- cubic aluminum phosphide: diffusion Monte Carlo on cohesion (with LDA's fixed nodes, against r2SCAN) change in cohesive energy on going from DFT to diffusion QMC 0.00 eV/atom
- potassium hexafluoroaluminate [Fm3̄m, no. 225]: r2SCAN+rVV10 ΔH_f -3.47 eV/atom [expt.: K3AlF6 (I41/a): formation enthalpy = -3330 kJ/mol (298 K, thermochemical tables)]
- P2-sodium cobalt oxide: HSE06 theoretical band-gap energy 4.04 eV
- Zr₅AgBi₃ [P6₃/mcm, no. 193]: r²SCAN magnetic moment 0.00 μ_B/atom
- AgRh(SO₄)₂ [C2/m, no. 12]: HSE06 theoretical smallest direct band-gap energy E_g,dir 3.14 eV
- Hf₂Zn [I4/mmm, no. 139], (116) face: r²SCAN vacuum work function 3.57 eV
- orthorhombic magnesium silicon nitride [Pna2₁, no. 33]: r²SCAN ρ 3.15 g/cm³, E_compound − E_competing phases -215 meV/atom, cohesion energy 5.36 eV/atom [expt.: density = 3140 kg/m³ (ceramic, 300 K)]
- RuNbO₄ [C2/m, no. 12]: r²SCAN (remark: the magnetic order is undecided) site magnetic moment (max.) 0.60 μ_B, magnetization 0.00 T, spin polarization ratio at the Fermi energy (absolute value) 0.00 %, energy gain of the FM state over the most stable alternative spin configuration -1 meV per magnetic atom